Computed values

We ran GGA-PBEsol on AlIn3N4 [P-43m] and found that its mass per unit volume is 6.306 g/cm^3, its avg. NN distance rNN is 2.007 Å, its unit-cell parameter a is 4.828 Å, its average bond length from In to its 4 closest atoms is 2.154 Å and its average bond length from Al to its 4 closest atoms is 1.919 Å.
We ran GGA-PBE on Al4SnGeSi2O14 [Cm] and found that its mass per unit volume is 3.931 g/cm^3, its avg. NN distance rNN is 1.734 Å, its unit-cell parameter a is 10.11 Å, its b is 7.832 Å, its c-axis length is 6.472 Å and its β (conventional cell) is 107.2 deg.
We ran GGA-PBEsol on ordered Sc₀.₅Al₀.₅N [#31] and found that its mass per unit volume is 3.567 g/cm^3, its avg. NN distance rNN is 1.966 Å, its unit-cell parameter a is 3.386 Å, its b is 6.096 Å and its average bond length from Sc to its 4 closest atoms is 2.122 Å.
We ran r²SCAN on Cs4Cd3PbBr12 [Im-3m] and found that its mass per unit volume is 4.713 g/cm^3, its avg. NN distance rNN is 3.007 Å, its unit-cell parameter a is 11.28 Å, its average bond length from Pb to its 6 closest atoms is 2.933 Å and its average bond length from Cd to its 6 closest atoms is 2.781 Å.
When HfZr2TiNbN5 [Imm2] is calculated with r²SCAN, the mass per unit volume is 8.462 g/cm^3, the avg. NN distance rNN is 2.203 Å, the unit-cell parameter a is 3.163 Å, the b is 4.490 Å, the c-axis length is 15.80 Å and the average bond length from Ti to its 6 closest atoms is 2.205 Å.
We ran GGA-PBEsol on NiB [#62] and found that its mass per unit volume is 7.332 g/cm^3, its avg. NN distance rNN is 1.947 Å, its unit-cell parameter a is 5.421 Å, its b is 2.959 Å, its c-axis length is 3.925 Å and its average bond length from Ni to its 7 closest atoms is 2.135 Å. In the lab, NiB (CrB type, Cmcm) shows a density of 7.13 g/cm³.
We ran r²SCAN on ZrSc₅VTe₂ [#38] and found that its mass per unit volume is 5.062 g/cm^3, its avg. NN distance rNN is 2.862 Å, its unit-cell parameter a is 3.980 Å, its b is 13.40 Å, its c-axis length is 7.656 Å and its average bond length from Zr to its 2 closest atoms is 2.676 Å.
When Hg2TeS [P-4m2] is calculated with GGA-PBEsol, the mass per unit volume is 7.790 g/cm^3, the avg. NN distance rNN is 2.642 Å, the average bond length from Te to its 4 closest atoms is 2.789 Å and the average bond length from S to its 4 closest atoms is 2.594 Å.
When Ca₃CdF₈ [#221] is calculated with GGA-PBE, the mass per unit volume is 3.828 g/cm^3, the avg. NN distance rNN is 2.383 Å, the unit-cell parameter a is 5.505 Å, the average bond length from Ca to its 8 closest atoms is 2.383 Å and the average bond length from Cd to its 8 closest atoms is 2.386 Å.
We ran GGA-PBEsol on TiGe₂O₆ [#5] and found that its mass per unit volume is 3.513 g/cm^3, its unit-cell parameter a is 9.519 Å, its b is 4.968 Å, its c-axis length is 5.781 Å, its β (conventional cell) is 91.31 deg and its average bond length from Ti to its 4 closest atoms is 1.812 Å.
When W2TeCrO12 [Pm] is calculated with GGA-PBE, the mass per unit volume is 5.590 g/cm^3, the avg. NN distance rNN is 1.806 Å, the unit-cell parameter a is 3.916 Å, the b is 5.298 Å, the c-axis length is 10.58 Å and the β (conventional cell) is 90.10 deg.
When ordered Hf₀.₅Zr₁.₅Ga [#42] is calculated with r²SCAN, the mass per unit volume is 8.137 g/cm^3, the avg. NN distance rNN is 2.810 Å, the unit-cell parameter a is 5.395 Å, the b is 9.402 Å, the c-axis length is 9.521 Å and the average bond length from Zr to its 5 closest atoms is 2.880 Å.
When ScInAl₂O₆ [#146] is calculated with GGA-PBE, the mass per unit volume is 4.996 g/cm^3, the avg. NN distance rNN is 1.939 Å, the unit-cell parameter a is 5.151 Å, the c-axis length is 13.44 Å, the average bond length from Sc to its 6 closest atoms is 2.141 Å and the average bond length from In to its 6 closest atoms is 2.209 Å.
When ilmenite-type MgGeO₃ [#148] is calculated with GGA-PBEsol, the mass per unit volume is 4.922 g/cm^3, the avg. NN distance rNN is 1.902 Å, the unit-cell parameter a is 4.962 Å, the c-axis length is 13.76 Å and the average bond length from Ge to its 6 closest atoms is 1.916 Å. When it is measured, the density is 4.97 g/cm³ (ilmenite) and a = 4.937, c = 13.741 Å (298 K, X-ray powder diffraction).
We ran r²SCAN on ordered Zn₀.₂₅Cd₀.₇₅Se₀.₅S₀.₂₅Te₀.₂₅ [#6] and found that its mass per unit volume is 5.388 g/cm^3, its avg. NN distance rNN is 2.532 Å, its unit-cell parameter a is 6.043 Å, its b is 4.269 Å, its c-axis length is 8.602 Å and its β (conventional cell) is 90.34 deg.
When TaTi2Ge2Si4 [P2] is calculated with GGA-PBE, the mass per unit volume is 6.598 g/cm^3, the avg. NN distance rNN is 2.590 Å, the unit-cell parameter a is 4.812 Å, the b is 6.685 Å, the c-axis length is 4.818 Å and the β (conventional cell) is 119.8 deg.
We ran GGA-PBE on ordered Sc₀.₂₅In₀.₂₅Al₀.₅N [#6] and found that its mass per unit volume is 4.396 g/cm^3, its avg. NN distance rNN is 1.957 Å, its unit-cell parameter a is 5.199 Å, its b is 3.314 Å, its c-axis length is 5.914 Å and its β (conventional cell) is 90.15 deg.
We ran GGA-PBE on Na₂LiBi₃S₆ [#12] and found that its mass per unit volume is 5.111 g/cm^3, its avg. NN distance rNN is 2.840 Å, its unit-cell parameter a is 7.012 Å, its b is 12.14 Å, its c-axis length is 7.062 Å and its β (conventional cell) is 109.4 deg.
We ran GGA-PBE on Pt₁₂PdAu₂ [#12] and found that its mass per unit volume is 19.83 g/cm^3, its avg. NN distance rNN is 2.799 Å, its unit-cell parameter a is 4.862 Å, its b is 8.424 Å, its c-axis length is 11.73 Å and its β (conventional cell) is 97.89 deg.
When ordered AlSb₀.₂P₀.₆As₀.₂ [#1] is calculated with GGA-PBE, the mass per unit volume is 3.068 g/cm^3, the avg. NN distance rNN is 2.426 Å, the unit-cell parameter a is 5.691 Å, the b is 6.957 Å, the c-axis length is 6.967 Å and the average bond length from P to its 4 closest atoms is 2.401 Å.
We ran r²SCAN on Ca8Bi3SbO2 [Amm2] and found that its mass per unit volume is 4.952 g/cm^3, its avg. NN distance rNN is 2.712 Å, its unit-cell parameter a is 6.687 Å, its b is 6.687 Å, its c-axis length is 16.51 Å and its average bond length from Sb to its 9 closest atoms is 3.301 Å.
When Al₃PSb₂ [#8] is calculated with r²SCAN, the mass per unit volume is 3.760 g/cm^3, the avg. NN distance rNN is 2.500 Å, the unit-cell parameter a is 18.22 Å, the b is 4.201 Å, the c-axis length is 8.428 Å and the β (conventional cell) is 103.3 deg.
We ran GGA-PBEsol on TiVMo₂O₈ [#2] and found that its mass per unit volume is 5.537 g/cm^3, its avg. NN distance rNN is 1.951 Å, its unit-cell parameter a is 4.725 Å, its b is 5.499 Å, its c-axis length is 5.513 Å and its average bond length from V to its 6 closest atoms is 1.948 Å.
We ran GGA-PBE on Zn2HfSnO6 [Cm] and found that its mass per unit volume is 6.815 g/cm^3, its avg. NN distance rNN is 1.986 Å, its unit-cell parameter a is 13.13 Å, its b is 3.265 Å, its c-axis length is 6.155 Å and its β (conventional cell) is 104.6 deg.
We ran GGA-PBEsol on Ba₂Pb₂Zr₃NbO₁₂ [#107] and found that its mass per unit volume is 7.310 g/cm^3, its avg. NN distance rNN is 2.207 Å, its unit-cell parameter a is 5.855 Å, its c-axis length is 16.53 Å, its average bond length from Nb to its 6 closest atoms is 2.021 Å and its average bond length from Zr to its 6 closest atoms is 2.085 Å.
We ran GGA-PBEsol on PtPdSi₂ [#6] and found that its mass per unit volume is 10.08 g/cm^3, its avg. NN distance rNN is 2.427 Å, its unit-cell parameter a is 5.570 Å, its b is 3.533 Å, its c-axis length is 11.97 Å and its β (conventional cell) is 90.05 deg.
When AlBN₂ [#38] is calculated with rVV10, the mass per unit volume is 2.455 g/cm^3, the avg. NN distance rNN is 1.557 Å, the unit-cell parameter a is 6.403 Å, the b is 8.493 Å, the c-axis length is 4.911 Å and the average bond length from B to its 3 closest atoms is 1.497 Å.
We ran GGA-PBE on Li6AsPO8 [Pm] and found that its mass per unit volume is 2.755 g/cm^3, its avg. NN distance rNN is 1.761 Å, its unit-cell parameter a is 4.956 Å, its b is 6.253 Å, its c-axis length is 5.359 Å and its β (conventional cell) is 90.19 deg.
When CoNi₃H₄ [#221] is calculated with GGA-PBEsol, the mass per unit volume is 8.032 g/cm^3, the avg. NN distance rNN is 1.835 Å, the unit-cell parameter a is 3.670 Å, the average bond length from Ni to its 6 closest atoms is 1.835 Å and the average bond length from Co to its 6 closest atoms is 1.835 Å.
When Ti2MnB6 [R-3m] is calculated with GGA-PBE, the mass per unit volume is 4.767 g/cm^3, the avg. NN distance rNN is 1.927 Å, the unit-cell parameter a is 5.216 Å, the c-axis length is 9.560 Å, the average bond length from Mn to its 12 closest atoms is 2.354 Å and the average bond length from Ti to its 12 closest atoms is 2.361 Å.
We ran GGA-PBE on ordered Mg₀.₂₅Zn₀.₇₅ [#194] and found that its mass per unit volume is 5.617 g/cm^3, its avg. NN distance rNN is 2.800 Å, its unit-cell parameter a is 5.747 Å, its c-axis length is 4.556 Å, its average bond length from Mg to its 12 closest atoms is 2.862 Å and its average bond length from Zn to its 12 closest atoms is 2.841 Å.
When ordered Fe₆PtSi₀.₅Ge₀.₅ [#139] is calculated with GGA-PBE, the mass per unit volume is 9.804 g/cm^3, the avg. NN distance rNN is 2.522 Å, the unit-cell parameter a is 5.326 Å, the c-axis length is 13.87 Å, the average bond length from Ge to its 12 closest atoms is 2.570 Å and the average bond length from Si to its 12 closest atoms is 2.544 Å.